Computed values

1. Ag$_2$TaSbO$_6$ in R-3: HSE06@PBE computed band-gap energy 3.4 eV
2. HfTi2NiSi4 in Pm, at 15 GPa: DFT-PBE DOS at E$_F$ 0.448 states/eV per atom
3. L12 TiPt$_3$: DFT (LDA) E$_f$ -0.9 eV/atom
4. NaCl-type BaS, ε_[110] = -1%, uniaxial: DFT-PBEsol theoretical density 4.414 g/cc, avg. NN distance r$_{NN}$ 3.167 Å, shortest S–X distance (X in the first shell) 3.167 Å, largest S–ligand distance in the first coordination shell 3.177 Å, average transverse strain 0.299 % [expt.: unstrained BaS (Fm-3m): density = 4.36 g/cm³]
5. bronze-phase TiO$_2$, (001) biaxial strain, ε = +1.6%: PET-OMat-S (machine-learned potential) energy relative to the unstrained structure 6.314 meV/atom, mean in-plane stress σ$_∥$ (positive = tensile) 5.035 GPa
6. ordered Sr$_{0.5}$Ca$_{0.5}$ZrO$_3$ in I-42m: MACE-MPA-0 (machine-learned potential) (remark: without LO-TO splitting) highest phonon wavenumber at q = 0 (without LO–TO splitting) 772 cm^-1
7. ordered Ga$_{0.25}$Al$_{0.75}$N in P3m1: DFT-PBEsol (remark: without LO-TO splitting) highest phonon wavenumber at q = 0 (without LO–TO splitting) 806 cm^-1
8. GeSi$_2$O$_6$ in C222, ε_[100] = +0.8%, uniaxial: DFT-PBE lattice parameter a 5.209 Å, cell parameter along the b axis 9.093 Å, c 5.673 Å, theoretical density 2.778 g/cc, avg. NN distance r$_{NN}$ 1.639 Å, shortest Si–X distance (X in the first shell) 1.623 Å
9. Hg2CdSeTe2 in I-4m2: Stillinger-Weber (force field) Voigt–Reuss–Hill shear modulus 17.40 GPa, VRH-averaged elastic modulus E 46.27 GPa, C11 70.73 GPa, C12 28.74 GPa, C13 36.39 GPa, C33 62.19 GPa
10. BaPbHf2O6 in P4/mmm: rev-vdW-DF2 computed band-gap energy 3.5 eV
11. K$_2$BiNbO$_6$ in Fm-3m: DFT-PBE (remark: doubtful) hole conductivity effective mass (directional harmonic mean) 1.491 m_0
12. spinel Sn3N4 in Fd-3m: DFT-PBEsol (remark: doubtful) bulk modulus B 177 GPa [expt.: bulk modulus = 158 GPa (powder, high-pressure X-ray diffraction in argon)]
13. NiVS4 in P-6m2: PBE+D3(BJ) theoretical density 4.069 g/cc, avg. NN distance r$_{NN}$ 2.292 Å, lattice parameter a 3.242 Å, c 10.67 Å, mean Ni-site bond distance (CN = 6) 2.222 Å
14. cubic CuTi$_2$S$_4$: DFT-PBE theoretical density 3.786 g/cc, avg. NN distance r$_{NN}$ 2.316 Å, lattice parameter a 10.03 Å, mean Ti-site bond distance (CN = 6) 2.458 Å [expt.: a = 9.994 Å (spinel)]
15. MgCdZnSe$_3$ in P3m1, keeping the MgCdZnS$_3$ lattice: DFT-PBEsol avg. NN distance r$_{NN}$ 2.406 Å, mean Se-site bond distance (CN = 4) 2.436 Å
16. SnGe$_2$C$_3$ in Cc, P1 atomic arrangement: revPBE (remark: doubtful: it includes the strain energy of another functional's geometry) E$_f$ 0.5 eV/atom
17. O3-type NaRuO$_2$, [0001] axis strained by -4.5%, remaining dimensions unchanged: DFT-PBE (remark: without LO-TO splitting) highest phonon wavenumber at q = 0 (without LO–TO splitting) 473 cm^-1
18. Ta2Nb2AsP3 in C2: PET-MAD-S 1.6 (machine-learned potential) (remark: without LO-TO splitting) highest phonon wavenumber at q = 0 (without LO–TO splitting) 376 cm^-1
19. PdNiB in Pmn2$_1$: DFT-PBEsol E$_f$ -0.2 eV/atom
20. Mn2SeSO8 in Amm2, no spin: PBEsol+U V/N 11 A^3/atom
21. MgCdPI in P3m1: DFT (LDA) conduction-band effective mass 0.07 m_0
22. Ni$_2$CuSn in Amm2, pressurized to 3 GPa: CHGNet 0.3.0 (machine-learned potential) V/N 13 A^3/atom [expt.: Ni2CuSn (Fm-3m) at ambient pressure: volume = 13.05 Å³/atom (diffraction)]
23. rock-salt CaS: GW (G0W0@LDA) computed band-gap energy 4.2 eV [expt.: band gap = 4.43 eV (NaCl structure, 2 K, indirect, X-Gamma)]
24. ordered BaZr$_{0.5}$Ti$_{0.5}$O$_3$ in P4/mmm, [001] axis strained by +3%, remaining dimensions unchanged: r2SCAN+rVV10 computed band-gap energy 2.2 eV [expt.: unstrained BaZr0.5Ti0.5O3 (alloy, Pm-3m): band gap = 3.3 eV (diffuse reflectance)]
25. rhombohedral CsGeBr$_3$ in R3m: DFT-PBEsol lattice parameter a 7.735 Å, c 9.533 Å, theoretical density 4.490 g/cc, avg. NN distance r$_{NN}$ 2.883 Å [expt.: a = 7.905, c = 9.976 Å (powder X-ray diffraction)]
26. HfPtSe$_4$ in P2/m, pressurized to 4 GPa: PBE+D3(BJ) lattice parameter a 5.632 Å, cell parameter along the b axis 3.697 Å, c 5.947 Å, theoretical density 9.257 g/cc, avg. NN distance r$_{NN}$ 2.560 Å
27. Ge8SSe7 in Pm, +1.2% biaxial strain in the (001) plane: rev-vdW-DF2 energy relative to the unstrained structure 1.744 meV/atom, mean in-plane stress σ$_∥$ (positive = tensile) 1.068 GPa
28. CoZnO2 in P3m1, spins ferromagnetic: DFT-PBEsol E$_f$ -1.0 eV/atom
29. Li2CuBi in Fm-3m, at 4 GPa: WC V/N 16 A^3/atom
30. ordered Ge$_{0.25}$Si$_{0.75}$ in P-4m2, (100) biaxial strain, ε = -3%: DFT-PBE (remark: doubtful: the gap is so narrow that the bands may be crossed or inverted) computed band-gap energy 0.0 eV
31. Ga6Al2TeSe7 in P3m1: SevenNet-l3i5+D3(BJ) (machine-learned potential) (remark: without LO-TO splitting) highest phonon wavenumber at q = 0 (without LO–TO splitting) 405 cm^-1
32. Ba$_2$SbTaO$_6$ in Fm-3m: DFT (LDA) computed band-gap energy 1.6 eV